Calculated properties

1. orthorhombic GaHf2Si2 (Immm): PET-OMat-S (machine-learned potential) cell volume per atom 17.2 A^3/atom
2. tetragonal Co2UGe2 (I4/mmm): HSE06 (remark: doubtful) cell volume per atom 16.0 A^3/atom; vs observed: volume 15.81 Å³/atom (diffraction)
3. NbGeC2 (P3m1), +2% biaxial strain in the (0001) plane: rev-vdW-DF2 theoretical E_gap 0.00 eV
4. tetragonal BSb (P4_2/mnm), +1.2% shear, axes [110] and [001]: PBEsol+D3(BJ) average electron effective mass 0.35 m_0
5. orthorhombic CuCoRu2Nb4 (Amm2): r2SCAN formation energy per atom -0.08 eV per atom
6. rhombohedral ZnRu4Ti3 (R-3m): PBEsol D(E) averaged from about 0.2 eV below to about 0.2 eV above EF 0.615 states/eV per atom
7. tetragonal InAuMg2S4 (I-42m): r²SCAN+D3(BJ) theoretical E_gap 1.58 eV
8. orthorhombic MnTl2FCl3 (Immm): r2SCAN (remark: not the ground state) cell volume per atom 25.0 A^3/atom
9. tetragonal CdCs2GeO4 (I-4): LDA (remark: doubtful) directionally averaged hole effective mass (harmonic mean) 2.573 m_0
10. hexagonal GaPdV (P6_3/mmc): PET-OMat-S (machine-learned potential) (remark: not the ground state) G_VRH 52.76 GPa, Young's modulus (Voigt–Reuss–Hill average) 140.3 GPa, elastic constant C11 243.2 GPa, elastic constant C12 123.6 GPa, elastic constant C13 72.83 GPa, elastic constant C33 220.1 GPa
11. trigonal Pt2V2Se5Te3 (P3m1), nonmagnetic calculation: LDA D(E) averaged from about 0.4 eV below to about 0.4 eV above EF 0.696 states/eV per atom
12. AgCu2PSe4 (P-42m), on the lattice of AgCu2VSe4: HSE06 theoretical E_gap 0.00 eV
13. tetragonal Pt2CrV (P4/mmm): rev-vdW-DF2 (remark: doubtful: the run may have ended in a false, metastable or unconverged electronic or spin state) D(E) averaged from about 0.4 eV below to about 0.4 eV above EF 0.993 states/eV per atom, spin polarisation in the vicinity of the Fermi level 14.19 %, maximum local spin moment 0.793 Bohr magnetons
14. tetragonal AlIn6N7 (I4/mmm): r2SCAN average electron effective mass 0.12 m_0
15. rhombohedral SnFe4Hf3 (R-3m): vdW-DF2 theoretical E_gap 0.19 eV
16. rhombohedral TlLaS2 (R-3m), P2/m ordered phase, 50% dissimilar pairs: r2SCAN energy relative to the ordered R-3m structure 0.000 meV per atom